DFT results

1. hexagonal YCo₃Si₂ (P6/mmm, No. 191): GGA-PBE E_f -0.71 eV/atom
2. K2CaSnO4 (P2/m), gap: HSE06, wavelength: 589, thickness: 500: r2SCAN with independent particles and HSE06's gap, at long wavelengths n(0) (IPA) 1.80, long-wavelength birefringence in the independent-particle approximation 0.054
3. rhombohedral PbMgF₆ (R-3, No. 148): HSE HSE06 bulk modulus 17 GPa, modulus of rigidity from HSE06 24 GPa, modulus of elasticity (HSE06) 50 GPa
4. monoclinic NiMn(PO₄)₂ (C2/m, No. 12): r²SCAN ρ 4.11 g/cm³
5. spinel Li₂MnCl₄: PBE0 PBE0 band gap 6.57 eV
6. triclinic BaAcScHfO₆ (P1, No. 1): r²SCAN net magnetization 0.00 Bohr magnetons per atom
7. TlAlI4 (I-42m): GGA-PBE atomic volume 48.4 Å³ per atom
8. half-Heusler TiCoAs (F-43m): HSE theoretical electronic band gap 1.75 eV
9. Na8UP (P4/nmm): r²SCAN E_f -0.21 eV/atom
10. tetragonal Cs₄Pb₄Sn₅ (I4mm, No. 107): r²SCAN E_f -0.30 eV/atom
11. orthorhombic TiAu₂ (Immm, No. 71): r²SCAN B0 164 GPa
12. monoclinic calcium metatantalate (CaTa₂O₆) (C2/m, No. 12), non-spin-polarized: GGA-PBE atomic volume 14.2 Å³ per atom [experiment: CaTa2O6 (Pnma): volume 12.41 Å³/atom (diffraction)]
13. orthorhombic La₂SnS₅ (Pbam, No. 55): GW (G₀W₀@r2SCAN) theoretical electronic band gap 0.70 eV
14. K2CeAg2S4 (C2/m): r2SCAN+rVV10 atomic volume 24.0 Å³ per atom
15. trigonal YZnAsTe (P3m1, No. 156): r2SCAN+rVV10 atomic volume 25.8 Å³ per atom
16. rhombohedral YCu₃S₃ (R-3, No. 148): r²SCAN atomic volume 17.5 Å³ per atom